First-principles data

## SnTe5 (P2/m)
r²SCAN+rVV10 results
shear modulus: 13 GPa
Young's modulus: 34 GPa

## Ba2BiGaO6 (Fm-3m)
r2SCAN meta-GGA results
shear modulus: 81 GPa
Young's modulus: 202 GPa

## CrCo6IrAs24 (P-1)
r2SCAN meta-GGA results
shear modulus: 89 GPa
Young's modulus: 214 GPa

## magnesium chromate (MgCrO4) (R-3c)
r2SCAN meta-GGA results
shear modulus: 35 GPa
Young's modulus: 93 GPa

## TlCa3InTe4 (P3m1)
r2SCAN meta-GGA results
shear modulus: 20 GPa
Young's modulus: 48 GPa

## Al2Nb3SeI13 (P1)
r²SCAN+rVV10 results
shear modulus: 7 GPa
Young's modulus: 17 GPa

## Rb2BeSiTe2Se2 (C2/c)
GGA-PBEsol results
shear modulus: 7 GPa
Young's modulus: 17 GPa

## Cs2AgBr3 (Pnma)
r²SCAN+rVV10 results
shear modulus: 7 GPa
Young's modulus: 18 GPa

## In2SnTe (I-42d)
r²SCAN+rVV10 results
shear modulus: 17 GPa
Young's modulus: 44 GPa

## SrSnAs (P4/nmm)
r²SCAN+rVV10 results
shear modulus: 24 GPa
Young's modulus: 62 GPa

## AlB2-type magnesium diboride
GGA-PBEsol results
shear modulus: 123 GPa
Young's modulus: 290 GPa
lab value: shear modulus = 115.6 GPa (polycrystal, 295 K, resonant ultrasound spectroscopy), Young's modulus = 273.5 GPa (ceramic, resonant ultrasound spectroscopy)

## CuNi2Se6 (P2_1/c)
r2SCAN meta-GGA results
shear modulus: 44 GPa
Young's modulus: 110 GPa

## YTiSi (P4/nmm)
r2SCAN meta-GGA results
shear modulus: 61 GPa
Young's modulus: 150 GPa

## Hf15Ti7RuWO48 (Cmm2)
r2SCAN meta-GGA results
shear modulus: 103 GPa
Young's modulus: 269 GPa

## Pa2CuAu3 (Fmmm)
r2SCAN meta-GGA results
shear modulus: 60 GPa

## TaRh6In5 (P2/m)
r2SCAN meta-GGA results
shear modulus: 68 GPa
Young's modulus: 180 GPa

## PtZn15Sn8Si8P32 (P-4)
r2SCAN meta-GGA results
shear modulus: 49 GPa
Young's modulus: 123 GPa

## NbNi6Si (Pm-3m)
GGA-PBEsol results
shear modulus: 104 GPa
Young's modulus: 272 GPa

## NbAlSb (P4/nmm)
r2SCAN meta-GGA results
shear modulus: 71 GPa
Young's modulus: 178 GPa

## Rh6CuIn5 (C2/m)
GGA-PBEsol results
shear modulus: 75 GPa
Young's modulus: 198 GPa

## Al2SnS4 (Pccn)
r²SCAN+rVV10 results
shear modulus: 21 GPa
Young's modulus: 51 GPa

## ordered Ga0.5Al0.5GeTe0.25Se0.75 (R3m)
r2SCAN meta-GGA results
shear modulus: 17 GPa
Young's modulus: 43 GPa

## Ti25N26 (R-3m)
r2SCAN meta-GGA results
shear modulus: 197 GPa
Young's modulus: 483 GPa

## CuAu-type NbIr
GGA-PBEsol results
shear modulus: 117 GPa
Young's modulus: 309 GPa
lab value: Young's modulus = 268 GPa (L1_0)